DFT results

crystal  space group  system  theory  remark  result  measured
monoclinic zirconium dioxide  P21/c, #14  -  DFT (PBE)  -  theoretical band gap 3.63 eV  band gap 5.5 eV
Nb2TiVO8  Cm, #8  +1.5% uniaxial strain along [010]  MACE-MPA-0 (machine-learned potential)  -  energy relative to the unstrained cell 1.442 meV/atom; uniaxial stress, positive in tension 2.285 GPa  -
BaTiCO  P3m1, #156  -  SCAN  doubtful  electron effective mass 1.53 m_e  -
CsCu2Cl3  Cmcm, #63  -  GLLB-SC  -  hole mass (harmonic mean over directions) 2.710 m_e  -
Hf6NiSb2  P-62m, #189  +0.5% biaxial strain in the (0001) plane  DFT (PBEsol)  -  lattice constant a 7.661 Å; lattice constant c 3.556 Å; density 12.62 g/cm³; mean distance to the nearest neighbour 2.774 Å; shortest distance from Ni to its first shell of neighbours 2.561 Å; longest distance from Ni to its first shell of neighbours 2.561 Å  unstrained Hf6NiSb2 (P-62m): a = 7.64, c = 3.641 Å (polycrystal, powder XRD)
TaSi3C4  P3m1, #156  -  r2SCAN+SOC  -  density of states within about 0.2 eV of the Fermi level 0.281 states/eV per atom  -
PbSnSe2  R-3m, #166  -  MACE-MPA-0 (machine-learned potential)  -  volume 29.0 Å³/atom  -
α′-CoFe  -  -  SevenNet-0 (machine-learned potential)  -  volume 11.5 Å³/atom  volume 11.66 Å³/atom (diffraction)
ordered PbSnS1.2Te0.8  Cm, #8  -1.2% biaxial strain in the (100) plane  DFT (PBEsol)  -  lattice constant a 30.66 Å; lattice constant b 4.222 Å; lattice constant c 8.532 Å; density 7.073 g/cm³; mean distance to the nearest neighbour 2.875 Å; shortest distance from Te to its first shell of neighbours 2.999 Å  -
AgBiCl4  -  two-dimensional (2D) nanosheet, +4% uniaxial strain along a shortest lattice vector, other dimensions held  DFT (PBEsol)  -  electron affinity 4.84 eV  -
V6Ni16Si7 G-phase  -  -  DFT (PBE)  -  volume 11.6 Å³/atom  -
Sb4Se3S3  Pmn21  -0.8% biaxial strain in the (010) plane  PBE+D3(BJ)  -  electron effective mass 0.43 m_e  -
Al3NPAs  P3m1  -  DFT-LDA  -  volume 17.1 Å³/atom  -
scandium(III) selenide (Sc2Se3)  Pnma, #62  -1% biaxial strain in the (100) plane  DFT (PBE)  -  energy relative to the unstrained cell 1.798 meV/atom; mean in-plane stress, positive in tension -1.300 GPa  -
orthorhombic perovskite BTO  -  -  r2SCAN meta-GGA  -  theoretical band gap 2.53 eV  BaTiO3 (perovskite): band gap 3.2 eV (approximate, undoped)
SrTaNb2C6  Cm, #8  -1.2% biaxial strain in the (010) plane  DFT (PBE)  -  longest distance from Sr to its first shell of neighbours 2.779 Å; strain normal to the (010) plane 1.221 %  -
eskolaite (chromium(III) oxide)  -  +0.5% biaxial strain in the (11-20) plane  rigid-ion Morse (force field)  -  energy relative to the unstrained cell 0.606 meV/atom; mean in-plane stress, positive in tension 1.956 GPa  -
Ge2SbAlTe5  P3m1, #156  at 3 GPa  rVV10  -  volume 28.0 Å³/atom  -
ordered Ga0.5Al0.5  R-3m, #166  -  DFT (PBE)  -  density of states within about 0.2 eV of the Fermi level 0.419 states/eV per atom  -
MnCoPd3Pt3  P-4m2, #115  -  SevenNet-l3i5 (machine-learned potential)  without LO-TO splitting  highest zone-center phonon 223 cm-1  -
NiPt  R-3m, #166  +1.5% shear strain between [0001] and [11-20]  DFT (PBE)  -  mean distance to the nearest neighbour 2.625 Å; shortest distance from Ni to its first shell of neighbours 2.625 Å; longest distance from Ni to its first shell of neighbours 2.714 Å  -
ordered Ta0.25Nb0.75C  C2/m, #12  -  r2SCAN meta-GGA  -  density 9.389 g/cm³; mean distance to the nearest neighbour 2.231 Å; lattice constant a 10.50 Å; lattice constant b 3.165 Å; lattice constant c 5.486 Å; β of the conventional cell 100.0 °  -
Cd2SeTe  R3m  -  MACE-MPA-0 (machine-learned potential)  without LO-TO splitting  highest zone-center phonon 155 cm-1  -
TiIn3O6  R3, #146  -  DFT-LDA  doubtful: it includes the strain energy of another functional's geometry  formation energy -2.13 eV/atom  -